Calculated properties

BaSrTi2O6 (Amm2) by DFT (PBE) → conduction-band effective mass 0.64 m₀
cubic SrTiO3 (Pm-3m) by DFT-LDA → lowest optical phonon frequency at Γ (imaginary shown as negative) 51.97 cm^-1, average electronic part of the relative permittivity 6.391; vs experimental value: electronic permittivity 5.1 (cubic perovskite, single crystal, ellipsometry)